First-principles data

Ta2RhAu intermetallic (space group P4mm) by DFT-r2SCAN => V/N 16.7 Å³/atom
cesium actinium cobalt oxide (CsAcCoO4) (space group P21/m) by r2SCAN+U => V/N 20.3 Å³/atom
TaRh2Au intermetallic (space group Pmmn) by DFT-r2SCAN => V/N 15.3 Å³/atom
NiAgIn intermetallic (space group Cmcm) by DFT-r2SCAN => V/N 16.0 Å³/atom
MgNi7 intermetallic (space group Fm-3m) by DFT-r2SCAN => V/N 11.0 Å³/atom
cesium potassium platinum sulfide (CsKPtS2) (space group Imm2) by r2SCAN+rVV10 => V/N 26.5 Å³/atom
Sr2CrPt4Ge3 (space group P-4m2) by DFT-r2SCAN => V/N 19.6 Å³/atom
Ca8IrPd2 intermetallic (space group Cm) by DFT-r2SCAN => V/N 30.5 Å³/atom
BaMn2TiSi2O10 (space group P21/m) by r2SCAN+U => V/N 12.7 Å³/atom
silver ruthenium fluoride (AgRuF6) (space group P-31c) by DFT-r2SCAN => V/N 14.7 Å³/atom
Ba3Rh2Ga4 intermetallic (space group C2/m) by DFT-r2SCAN => V/N 26.3 Å³/atom
RaYCuFeO5 (space group P4mm) by r2SCAN+U => V/N 13.3 Å³/atom
Co3RhPd intermetallic (space group Cmcm) by DFT-r2SCAN => V/N 12.5 Å³/atom
Ba3Sr2Ag2 (space group C2/m) by DFT-r2SCAN => V/N 45.7 Å³/atom
garnet-type Ca3Zn3Te2O12 by DFT-r2SCAN => V/N 12.4 Å³/atom; vs lab value: volume = 12.60 Å³/atom (diffraction)
RuZn3 intermetallic (space group I4/mmm) by DFT-r2SCAN => V/N 13.5 Å³/atom; vs lab value: volume = 13.80 Å³/atom (293 K, diffraction)